At the HSE06+D3 level, Mg3SbAs in C2/m shows a volume of 24.7 Å³/atom.
At the r2SCAN level, LuScSnI2 in P2/m shows a volume of 33.6 Å³/atom.
According to r2SCAN, PbPt₂La in #194 has a volume of 22.8 Å³/atom.
According to r2SCAN, La4O4Se3 in Amm2 has a volume of 21.2 Å³/atom. Experiment gives it a volume of 21.02 Å³/atom (298 K, diffraction).
According to r2SCAN+rVV10, KNiP in P4/nmm has a volume of 25.3 Å³/atom.
According to r2SCAN+rVV10, potassium calcium iodide in #63 has a volume of 39.3 Å³/atom.
At the r2SCAN level, Li5Ni2NbO8 in Pc shows a volume of 8.8 Å³/atom.
At the PBE level, TlRb₃O₃ in #12 shows a volume of 24.0 Å³/atom.